DFT results

tetragonal LiBr (lithium bromide) (P42/mnm); PET-MAD-S 1.6 (machine-learned potential); atomic volume 25.9 Å3/atom; vs measured: LiBr (Fm-3m): volume = 20.81 Å³/atom (diffraction)
rhombohedral Cu3K3P2 (R-3m); PET-OMAD-S (machine-learned potential); atomic volume 22.4 Å3/atom; vs measured: volume = 23.53 Å³/atom (diffraction)
trigonal AsGeRb (P3m1); PET-OMat-S (machine-learned potential); atomic volume 30.3 Å3/atom
monoclinic As2BiCd2SbSn2 (C2); r2SCAN+SOC; atomic volume 32.2 Å3/atom
paraelectric barium aluminum oxide, uniaxially strained by -1.5% along [0001]; MACE-MPA-0 (machine-learned potential); atomic volume 15.4 Å3/atom; vs measured: unstrained BaAl2O4 (P6322): volume = 14.82 Å³/atom (diffraction)
cubic Ba2O6SbSc (Fm-3m); DFT-LDA; atomic volume 13.4 Å3/atom
pyrite-type MgSe2 (Pa-3); PET-OMat-S (machine-learned potential); atomic volume 23.1 Å3/atom
cubic perovskite potassium zinc trifluoride; optB88-vdW; atomic volume 13.7 Å3/atom; vs measured: volume = 13.29 Å³/atom (diffraction)
CaIn3 (Fm-3m); PET-OMAD-S (machine-learned potential); atomic volume 26.0 Å3/atom
TiNbSi4 (F222); HSE06 hybrid DFT; atomic volume 14.2 Å3/atom
rhombohedral TlBiS2 (thallium bismuth disulfide) (R-3m), at 2 GPa; rev-vdW-DF2; atomic volume 26.5 Å3/atom; vs measured: TlBiS2 (R-3m) at ambient pressure: volume = 26.59 Å³/atom (295 K, diffraction)
orthorhombic AuCuPd2V6 (Amm2), uniaxially strained by -3% along [001]; vdW-DF3-opt2; atomic volume 13.7 Å3/atom
SrSiO3 (Pm-3m), +3% uniaxial strain along [110]; r2SCAN+rVV10; atomic volume 9.9 Å3/atom; vs measured: unstrained SrSiO3 (C2/c): volume = 14.92 Å³/atom (293 K, diffraction)
Ba3MoO6 (C2/m); GGA-PBEsol; atomic volume 16.5 Å3/atom
AgSn2Te3 (Immm), +2% uniaxial strain along [010]; r2SCAN meta-GGA; atomic volume 29.5 Å3/atom
orthorhombic MoTa3 (Immm); EAM (force field); atomic volume 17.4 Å3/atom
GaAlB2P4 (Pm); GGA-PBEsol; atomic volume 15.7 Å3/atom
tetragonal Ag4Br2ClI (I-4); DFT-LDA; atomic volume 28.2 Å3/atom
half-Heusler TiRhSb (F-43m); GGA-PBEsol; atomic volume 18.6 Å3/atom
rhombohedral ordered Sn0.25Ge0.75 (R-3m), uniaxially strained by +1% along [11-20]; GFN1-xTB (tight binding); atomic volume 26.4 Å3/atom
anti-B-sesquioxide-type Mg3N2 (C2/m); r2SCAN meta-GGA; atomic volume 11.5 Å3/atom
tetragonal Cu3VZn2 (P4/mmm); HSE06 hybrid DFT; atomic volume 12.8 Å3/atom
In3Al2GaP6 (C2/m); HISS; atomic volume 18.1 Å3/atom
tetragonal BaCs2O4Pt (I-4m2); HSE03; atomic volume 20.5 Å3/atom
tetragonal C4TaTi4 (I4/m); GFN1-xTB (tight binding); atomic volume 10.2 Å3/atom
tetragonal Ga2Te5 (digallium pentatelluride) (I4/m), uniaxially strained by -2.4% along [001]; AM05; atomic volume 30.9 Å3/atom
tetragonal AlMgNi2 (P4/mmm), uniaxially strained by +1.5% along [110]; HSE06 hybrid DFT; atomic volume 12.8 Å3/atom
trigonal CsMg2NaSb2 (P-3m1); HSE06 hybrid DFT; atomic volume 32.5 Å3/atom
tetragonal Nb2S (P4/nmm); BEEF-vdW; atomic volume 17.8 Å3/atom
Al5P3As2 (Imm2); GFN1-xTB (tight binding); atomic volume 21.5 Å3/atom
monoclinic AlAs3GaIn2P (Cm), under biaxial strain of -2% in the (001) plane; r2SCAN meta-GGA; atomic volume 24.2 Å3/atom
Al2CS (I-42d); GGA-PBEsol; atomic volume 15.2 Å3/atom